First-principles data

Ba₂CuO₂F₂ in I4/mmm, No. 139, +3.6% shear strain between [110] and [001] by DFT-r2SCAN (remark: without LO-TO splitting) → maximum zone-center phonon frequency (no LO-TO splitting) 530 cm^-1
Ba2AuSb in Fm-3m by DFT-r2SCAN (remark: without LO-TO splitting) → maximum zone-center phonon frequency (no LO-TO splitting) 97 cm^-1
MgZn₂Se₃ in P3m1, No. 156 by PET-OMAD-S (machine-learned potential) (remark: without LO-TO splitting) → maximum zone-center phonon frequency (no LO-TO splitting) 305 cm^-1
MoW₃S₈ in P6̄m2, No. 187 by r2SCAN+rVV10 (remark: without LO-TO splitting) → maximum zone-center phonon frequency (no LO-TO splitting) 452 cm^-1
Al₇N₃Sb₄ in R3, No. 146, on the lattice of Ga7N3Sb4 by DFT-PBEsol (remark: without LO-TO splitting) → maximum zone-center phonon frequency (no LO-TO splitting) 539 cm^-1
Al₅PSb₄ in I4̄, No. 82 by PET-OMAD-S (machine-learned potential) (remark: without LO-TO splitting) → maximum zone-center phonon frequency (no LO-TO splitting) 388 cm^-1
Ti3Cu2 in I4/mmm, on the lattice of Zr3Cu2 by DFT-r2SCAN (remark: without LO-TO splitting) → maximum zone-center phonon frequency (no LO-TO splitting) 174 cm^-1
In₂ZnGeN₄ in Pm, No. 6 by DFT-PBEsol (remark: without LO-TO splitting) → maximum zone-center phonon frequency (no LO-TO splitting) 684 cm^-1
SrCdSi in P6₃/mmc, No. 194 by DFT-HSE06 (remark: without LO-TO splitting) → maximum zone-center phonon frequency (no LO-TO splitting) 276 cm^-1
GaAl3As4 in P3m1 by DFT-PBEsol (remark: without LO-TO splitting) → maximum zone-center phonon frequency (no LO-TO splitting) 374 cm^-1
Mg₂Hg₂SSe₃ in P3m1, No. 156, -1% biaxial strain in the (10-10) plane by DFT-r2SCAN (remark: without LO-TO splitting) → maximum zone-center phonon frequency (no LO-TO splitting) 351 cm^-1
In₃GaP₃As in Pm, No. 6, at 2 GPa by DFT-PBEsol (remark: without LO-TO splitting) → maximum zone-center phonon frequency (no LO-TO splitting) 357 cm^-1
Be₂HgZnSe₄ in Cm, No. 8 by SevenNet-l3i5 (machine-learned potential) (remark: without LO-TO splitting) → maximum zone-center phonon frequency (no LO-TO splitting) 471 cm^-1
SiHF3 in Cmc21 by SevenNet-0+D3(BJ) (machine-learned potential) (remark: without LO-TO splitting) → maximum zone-center phonon frequency (no LO-TO splitting) 2382 cm^-1
Nb₃Pd₂ in I4/mmm, No. 139, +3% biaxial strain in the (001) plane, other dimensions held by PET-OMat-S (machine-learned potential) (remark: without LO-TO splitting) → maximum zone-center phonon frequency (no LO-TO splitting) 196 cm^-1
Au3In in Pmmn by DFT-HSE06 (remark: without LO-TO splitting) → maximum zone-center phonon frequency (no LO-TO splitting) 149 cm^-1
BaSrSn in F4̄3m, No. 216 by DFT-PBEsol (remark: without LO-TO splitting) → maximum zone-center phonon frequency (no LO-TO splitting) 98 cm^-1
TlGeI₃ in R3̄, No. 148, on the lattice of TlSnI3 by DFT-HSE06 (remark: without LO-TO splitting) → maximum zone-center phonon frequency (no LO-TO splitting) 176 cm^-1
In₄N₂PAs in Pm, No. 6, +2.25% shear strain between [010] and [001] by PET-OMAD-S (machine-learned potential) (remark: without LO-TO splitting) → maximum zone-center phonon frequency (no LO-TO splitting) 485 cm^-1
Sn₃S₄Se₂ in C2/m, No. 12, -4.5% uniaxial strain along [010] by r2SCAN+D3(BJ) (remark: without LO-TO splitting) → maximum zone-center phonon frequency (no LO-TO splitting) 341 cm^-1
Ti₂CuAl₃ in R3̄m, No. 166, +2.25% biaxial strain in the (11-20) plane by EAM (force field) (remark: doubtful: it relaxed to a cell whose proportions differ from the given one's by over 8%; without LO-TO splitting) → maximum zone-center phonon frequency (no LO-TO splitting) 424 cm^-1
AgZnGaSe3 in Cm by PET-MAD-S 1.6 (machine-learned potential) (remark: without LO-TO splitting) → maximum zone-center phonon frequency (no LO-TO splitting) 258 cm^-1
AlGa₃N₃As in Cm, No. 8 by DFT-r2SCAN (remark: without LO-TO splitting) → maximum zone-center phonon frequency (no LO-TO splitting) 628 cm^-1
AgSb₃O₆ in P2/m, No. 10 by DFT-PBEsol (remark: without LO-TO splitting) → maximum zone-center phonon frequency (no LO-TO splitting) 625 cm^-1
BaMgSi3 in I-4m2 by DFT-HSE06 (remark: without LO-TO splitting) → maximum zone-center phonon frequency (no LO-TO splitting) 333 cm^-1
half-Heusler TiPdGe by revPBE0 (remark: without LO-TO splitting) → maximum zone-center phonon frequency (no LO-TO splitting) 248 cm^-1
PdSe2 in P21/c, at 3 GPa by WC (remark: without LO-TO splitting) → maximum zone-center phonon frequency (no LO-TO splitting) 228 cm^-1; vs experiment: PdSe2 (orthorhombic puckered pentagonal layered, Pbca) at ambient pressure: highest zone-centre phonon 271.5 cm⁻¹ (300 K, Raman)
Mg₂PdO₄ in Cmmm, No. 65 by vdW-DF3-opt1 (remark: without LO-TO splitting) → maximum zone-center phonon frequency (no LO-TO splitting) 589 cm^-1
Ge₂Sn₅Si in Cmm2, No. 35 by GFN1-xTB (tight binding) (remark: doubtful: it relaxed to a cell whose proportions differ from the given one's by over 8%; without LO-TO splitting) → maximum zone-center phonon frequency (no LO-TO splitting) 376 cm^-1
TiAuZnIn in F4̄3m, No. 216 by PET-OMAD-S (machine-learned potential) (remark: without LO-TO splitting) → maximum zone-center phonon frequency (no LO-TO splitting) 163 cm^-1
Ti₄GaB₂S in P6̄m2, No. 187 by DFT-PBEsol (remark: without LO-TO splitting) → maximum zone-center phonon frequency (no LO-TO splitting) 607 cm^-1
MoSnS2Se2 in P-6m2 by BEEF-vdW (remark: doubtful: it relaxed to a cell whose proportions differ from the given one's by over 8%; without LO-TO splitting) → maximum zone-center phonon frequency (no LO-TO splitting) 411 cm^-1